DFT results

We ran DFT-PBEsol on C2HfSi in P-4m2 and found that its elastic constant C44 is 18.91 GPa, its Poisson's ratio (Hill average) is 0.400, its longitudinal speed of sound in a polycrystal is 5.547 km/s, its transverse speed of sound in a polycrystal is 2.269 km/s and its elastic Debye temperature is 325.1 K.

We ran DFT-PBEsol on Na in Im-3m and found that its elastic constant C44 is 6.32 GPa and its Poisson's ratio (Hill average) is 0.340. In the lab, it shows a C44 of 4.19 GPa (single crystal, 299 K, adiabatic) and a Poisson's ratio of 0.315 (bcc, 90 K).

When B2 MgY is calculated with DFT-r2SCAN, the elastic constant C44 is 45.42 GPa, the Drude plasma energy (mean over directions) is 4.189 eV, the resistivity times mean free path, ρλ (mean over directions) is 11.65 10⁻¹⁶ Ω m² and the Poisson's ratio (Hill average) is 0.243. In experiments on it, the C44 is 39 GPa.

We ran EAM (force field) on the Ta-W-Al compound Ta3W3Al2 in R32 and found that its elastic constant C44 is 102.3 GPa, its Poisson's ratio (Hill average) is 0.328, its longitudinal speed of sound in a polycrystal is 4.891 km/s, its transverse speed of sound in a polycrystal is 2.474 km/s and its elastic Debye temperature is 317.6 K.

When the Ag-Cu-Sn compound Ag2CuSn in I-4m2 is calculated with PET-MAD-S 1.6 (machine-learned potential) (remark: doubtful: it relaxed to a cell whose proportions differ from the given one's by over 8%), the elastic constant C44 is 30.32 GPa, the Poisson's ratio (Hill average) is 0.420, the longitudinal speed of sound in a polycrystal is 3.436 km/s, the transverse speed of sound in a polycrystal is 1.276 km/s and the elastic Debye temperature is 166.7 K.

When TiHfCN in P4/mmm is calculated with MACE-MPA-0 (machine-learned potential), the elastic constant C44 is 163.8 GPa, the Poisson's ratio (Hill average) is 0.216, the longitudinal speed of sound in a polycrystal is 7.472 km/s, the transverse speed of sound in a polycrystal is 4.495 km/s and the elastic Debye temperature is 665.1 K. Experimentally, TiHfCN (alloy, Fm-3m) has a Poisson's ratio of 0.21 (sound velocity).

We ran DFT-PBEsol on AuInO2 in P63/mmc and found that its elastic constant C44 is 16.44 GPa, its Poisson's ratio (Hill average) is 0.384, its longitudinal speed of sound in a polycrystal is 4.317 km/s, its transverse speed of sound in a polycrystal is 1.877 km/s and its elastic Debye temperature is 257.8 K.

We ran DFT-PBEsol on cadmium zinc oxide (CdZnO2) in P-4m2 and found that its elastic constant C44 is 32.57 GPa, its Poisson's ratio (Hill average) is 0.409, its longitudinal speed of sound in a polycrystal is 4.973 km/s, its transverse speed of sound in a polycrystal is 1.955 km/s and its elastic Debye temperature is 274.3 K.

We ran PET-OMAD-S (machine-learned potential) on defect chalcopyrite Al2Se4Zn and found that its elastic constant C44 is 37.37 GPa, its Poisson's ratio (Hill average) is 0.234, its longitudinal speed of sound in a polycrystal is 4.187 km/s, its transverse speed of sound in a polycrystal is 2.469 km/s and its elastic Debye temperature is 284.2 K.

When L12 Al3Sc in Pm-3m is calculated with DFT-PBEsol, the elastic constant C44 is 75.77 GPa, the Poisson's ratio (Hill average) is 0.184, the longitudinal speed of sound in a polycrystal is 7.831 km/s, the transverse speed of sound in a polycrystal is 4.871 km/s and the elastic Debye temperature is 623.0 K. When Al3Sc (Pm-3m) is measured, the Poisson's ratio is 0.22 (L1_2, 298 K).

We ran PET-OMAD-S (machine-learned potential) on Al2AsGaP2 in I-4m2 and found that its elastic constant C44 is 52.49 GPa, its Poisson's ratio (Hill average) is 0.274, its Vickers hardness (empirical estimate) is 6.125 GPa, its longitudinal speed of sound in a polycrystal is 6.178 km/s, its transverse speed of sound in a polycrystal is 3.447 km/s and its elastic Debye temperature is 413.4 K.

When AuCu3-type Pd3Sc is calculated with DFT (LDA), the elastic constant C44 is 104.0 GPa, the Poisson's ratio (Hill average) is 0.319, the longitudinal speed of sound in a polycrystal is 5.332 km/s, the transverse speed of sound in a polycrystal is 2.750 km/s and the elastic Debye temperature is 372.9 K.

When Ga3Sb2As in I-4m2 is calculated with DFT-PBEsol, the elastic constant C44 is 41.41 GPa, the Poisson's ratio (Hill average) is 0.254, the Vickers hardness (empirical estimate) is 4.972 GPa, the longitudinal speed of sound in a polycrystal is 4.263 km/s, the transverse speed of sound in a polycrystal is 2.448 km/s and the elastic Debye temperature is 271.3 K.

When NbVMo in I4mm is calculated with SevenNet-l3i5 (machine-learned potential), the elastic constant C44 is 22.23 GPa, the Poisson's ratio (Hill average) is 0.427, the longitudinal speed of sound in a polycrystal is 5.154 km/s, the transverse speed of sound in a polycrystal is 1.843 km/s and the elastic Debye temperature is 249.0 K. In the lab, NbVMo (alloy, Im-3m) shows a Poisson's ratio of 0.375 (Hill average of constants from in-situ neutron diffraction).

We ran PET-OMAD-S (machine-learned potential) on indium aluminum phosphide (InAl3P4) in R3m and found that its elastic constant C44 is 32.64 GPa, its Poisson's ratio (Hill average) is 0.291, its Vickers hardness (empirical estimate) is 5.684 GPa, its longitudinal speed of sound in a polycrystal is 6.454 km/s, its transverse speed of sound in a polycrystal is 3.502 km/s and its elastic Debye temperature is 417.6 K.

When layered CoLiO2 in R-3m (at 10 GPa) is calculated with DFT-PBEsol, the elastic constant C44 is 90.20 GPa, the Poisson's ratio (Hill average) is 0.270, the longitudinal speed of sound in a polycrystal is 8.039 km/s, the transverse speed of sound in a polycrystal is 4.513 km/s and the elastic Debye temperature is 765.3 K. As measured, CoLiO2 (R-3m) has a transverse speed of sound of 4.09 km/s (roughly, at 95% of full density, by pulse-echo ultrasound, on a textured polycrystal). As measured, CoLiO2 (R-3m) at ambient pressure has a Poisson's ratio of 0.24 (pulse-echo ultrasound) and a longitudinal speed of sound of 6.961 km/s (polycrystal, 95% dense, ultrasonic pulse-echo).